First-principles data

HfCoNi (No. 74), 1 + 1 superlattice by LDA (VWN) → theoretical band gap 0.00 eV
Li₄TeSeO₆ (No. 1), 1 + 1 superlattice by SevenNet-0 (machine-learned potential) → shear modulus (Hill average) 20.39 GPa, Young's modulus (Hill average) 52.11 GPa, highest zone-centre vibration of the computed cell 716.8 cm⁻¹, Poisson's ratio (Hill average) 0.278, longitudinal speed of sound in a polycrystal 4.312 km/s, transverse speed of sound in a polycrystal 2.391 km/s
In₂Te₃, sheet, two layers, parallel, Te over In by PBE+D3(BJ) → lattice constant a 4.221 Å, mean distance to the nearest neighbour 2.927 Å, height between the outermost atoms 16.70 Å, spacing of the two layers' centres 9.732 Å
HfSTe, sheet, two layers, turned 180°, Te over Te by GGA-PBEsol → theoretical band gap 0.00 eV
Hg₂Zn₂SeSTe₂ (No. 156), 2 + 2 superlattice by SevenNet-0 (machine-learned potential) → formation energy -0.37 eV per atom
Pd₂Fe₂CoPtNi₂ (No. 47), 2 + 2 superlattice by GGA-PBE → mean distance from Co to its 12 nearest neighbours 2.608 Å
ScAlB₂N₄ (No. 156), 3 + 3 superlattice by GGA-PBEsol → volume 9.0 Å³ per atom
ferroelectric LiTaO₃ by PET-OMat-S (machine-learned potential) → volume 10.8 Å³ per atom; vs experiment: volume 10.56 Å³/atom (diffraction)
SnS₂, sheet by LDA → ionization energy 6.88 eV
In₂GaAlSb₂As₂ (No. 25), 2 + 2 superlattice by RPBE (remark: doubtful: the gap is so narrow that the bands may be crossed or inverted) → theoretical band gap 0.07 eV
GaSe, sheet by PBE+D3(BJ) → theoretical smallest direct gap 2.163 eV
Mg2TeSe (P4/nmm), 4 + 4 superlattice by GGA-PBE → formation energy -1.00 eV per atom